Lattice constant a: calculated and measured

KAl3(SO4)2(OH)6 (R-3m). Calculations give 6.988 Å with DFT-r2SCAN, 6.999 Å with PBE0 and 6.999 Å with DFT-PBEsol. Measurements give 6.982 Å (alunite), 6.96 Å (alunite), 7.02 Å (diffraction) and 6.97 Å (alunite).

CsAuO (I4/mmm). Calculations give 10.31 Å with DFT-HSE06, 10.09 Å with DFT-PBEsol and 10.22 Å with DFT-r2SCAN. Experiment gives 10.16 Å (diffraction).

LuAgSn (P-62m). Calculations give 7.267 Å with DFT-r2SCAN. Experiment gives 7.238 Å (polycrystal, X-ray diffraction).

Ni3Sn-type LaAl3 (P63/mmc). Calculations give 6.556 Å with DFT (LDA), 6.612 Å with PBE0 and 6.623 Å with DFT-HSE06. Experiment gives 6.662 Å (powder, X-ray diffraction) and 6.667 Å (hexagonal, precipitate in Ti alloy).